Computed values

| Formula | Space group | System | Method | Remark | Result | lab value |
|---|---|---|---|---|---|---|
| CaF2-type cobalt disilicide | - | - | MACE-MPA-0 (machine-learned potential) | - | shear modulus (Hill average) 72.92 GPa; Young's modulus (Hill average) 194.3 GPa; elastic constant C11 240.9 GPa; elastic constant C12 169.9 GPa; elastic constant C44 117.6 GPa; Poisson's ratio (Hill average) 0.333 | Young's modulus 160 GPa, C11 225 GPa (single crystal, 298 K, ultrasonic), C12 138 GPa (single crystal, 298 K, ultrasonic), C44 84 GPa (single crystal, 298 K, ultrasonic) |
| H2 Ti1 Zr1 | Pmmm | +1% uniaxial deformation along [010] | SevenNet-0 (machine-learned potential) | - | volume 12 Å³ per atom | - |
| Ca1 Mn1 O2 | C2/m | - | GGA-PBE | - | magnetic moment 0.0 μB per atom | - |
| Mo1 Se4 Te4 W3 | Cm | - | MACE-MPA-0+D3(BJ) (machine-learned potential) | - | shear modulus (Hill average) 31.21 GPa; Young's modulus (Hill average) 79.09 GPa; Poisson's ratio (Hill average) 0.267 | - |
| Al2SeS | P-6m2 | at 1 GPa | SevenNet-l3i5+D3(BJ) (machine-learned potential) | - | volume 22 Å³ per atom | - |
| Ge2 S1 Se1 | Pmc21 | +2.4% (001) biaxial strain, out-of-plane dimension fixed | HSE06@PBE | - | calculated smallest direct gap 1.877 eV | unstrained Ge2 S1 Se1 (alloy, Pnma): smallest direct gap 1.38 eV (polarised absorption and photoreflectance) |
| P2 Pb1 Si1 | P3m1 | ε_biax = +0.8% in the (0001) plane | PBE+D3(BJ) | - | lattice constant a 3.750 Å; lattice constant c 8.438 Å; density 4.802 g/cm³; mean distance to the nearest neighbour 2.353 Å; shortest distance from Pb to its first shell of neighbours 2.639 Å; longest distance from Pb to its first shell of neighbours 2.639 Å | - |
| Al1 As1 B2 P2 | P3m1 | - | GGA-PBE | - | calculated band gap 0.6 eV | - |
| Hg1 Se1 Te1 Zn1 | Pmm2 | ε_biax = -0.5% in the (100) plane | PBE+D3 | - | energy relative to the unstrained cell 0.471 meV/atom; mean in-plane stress, positive in tension -0.394 GPa | - |
| Al1 As1 In1 Sb1 | P3m1 | ε_biax = +1.5% in the (10-10) plane | DFT-LDA | - | energy relative to the unstrained cell 4.222 meV/atom; mean in-plane stress, positive in tension 1.617 GPa | - |
| C15 SrIr2 | - | +2% (001) biaxial strain, out-of-plane dimension fixed | GGA-PBEsol | - | mean distance to the nearest neighbour 2.881 Å; shortest distance from Sr to its first shell of neighbours 3.182 Å; longest distance from Sr to its first shell of neighbours 3.356 Å | - |
| Co7 Cu1 | P4/mmm | - | MACE-MPA-0 (machine-learned potential) | without LO-TO splitting | highest zone-center phonon 243 cm⁻¹ | - |
| fluorite-type lead fluoride | - | orthorhombic Aea2 starting geometry | GGA-PBEsol | - | volume 17 Å³ per atom | volume 18.02 Å³/atom (diffraction) |
| rock-salt germanium telluride | - | - | PET-MAD-S 1.6 (machine-learned potential) | - | volume 27 Å³ per atom | volume 27.27 Å³/atom (diffraction) |
| praseodymium(III) oxide (Pr2O3) | P-3m1 | +1% uniaxial deformation along [0001] | GGA-PBEsol | - | lattice constant a 3.771 Å; lattice constant c 5.917 Å; density 7.515 g/cm³; mean distance to the nearest neighbour 2.341 Å; shortest distance from O to its first shell of neighbours 2.274 Å; longest distance from O to its first shell of neighbours 2.610 Å | unstrained Pr2O3 (P-3m1): a = 3.85, c = 6 Å (powder X-ray diffraction); unstrained Pr2O3 (hexagonal, P-3m1): density 7.07 g/cm³ (printed as relative density) |
| C3 Hf4 N1 | Pm-3m | - | MACE-MPA-0 (machine-learned potential) | - | formation energy -1.3 eV per atom | - |